| Crystal | Space group | Case | Theory | Remark | Calculated bandgap energy [eV] | experiment |
|---|---|---|---|---|---|---|
| MnFeGe2 | P4/mmm | P4/mmm order with 33% unlike pairs | PBEsol+DMFT | - | 0.0 | - |
| Cs2SrSe2O8 | R-3m | - | DFT (LDA) | - | 4.0 | - |
| CsInTe2 | Ama2 | - | r2SCANh | - | 2.4 | CsInTe2 (I4/mcm): band gap 2.16 eV |
| TiPd | P4/nmm | - | optB86b-vdW | - | 0.0 | - |
| Al2TaC2 | Immm | pressure: 1.5 GPa | DFT (r2SCAN) | - | 0.0 | - |
| GaAlS3 | Cmc21 | -2.25% biaxial strain in the (010) plane, other dimensions held | PBE0 | - | 4.4 | - |
| Ag2HgSnSTe3 | Cm | - | GW (G₀W₀@r2SCAN) | doubtful | 0.2 | - |
| Ag2CuPbSe4 | I-4 | - | GAM | - | 0.0 | - |
| CH3N3O2Se | P-1 | pressure: 4 GPa | HSE06+D3(BJ) | - | 4.9 | - |
| Ti3Fe2Pd | P4/mmm | - | OFR2 | - | 0.0 | - |
| Pt8CuAg | P4/m | - | hybrid DFT (HSE06) | - | 0.0 | - |
| open-framework Si (Si24) | Cmcm | +1.6% uniaxial strain along [001] | GLLB-SC | - | 0.9 | unstrained Si (Cmcm): band gap 1.29 eV (powder, optical absorption edge) |
| KUCuS3 | Cmcm | +1.5% strain along [001], no Poisson relaxation | DFT (PBEsol) | - | 0.0 | - |
| C7H7ClO4 | P-1 | +3% (010) biaxial strain | HSE06+D3 | - | 3.9 | - |
| bromoform (CHBr3) | P63 | - | GLLB-SC | - | 5.8 | - |
| CoAu3Cu | C2/c | - | hybrid DFT (HSE06) | not the ground state | 0.0 | - |